| Compound | Space group | System | Theory | Result | experimental value |
|---|---|---|---|---|---|
| zinc tin trioxide | Amm2, #38 | - | GGA-PBEsol | electron band mass 0.23 m_0 | - |
| carborundum | P-6m2, #187 | -1% axial strain in the [11-20] direction | DFT-LDA | average volume per atom 13.1 Å³/atom | unstrained SiC (R3m): volume = 10.33 Å³/atom (diffraction) |
| NbW2Mo | F-43m, #216 | - | rSCAN | average band velocity magnitude at EF 7.689 10⁵ m/s | - |
| Y6C3Se2S | C2/m, #12 | +1.5% equibiaxial strain in (001) | GGA-PBEsol | average volume per atom 19.5 Å³/atom | - |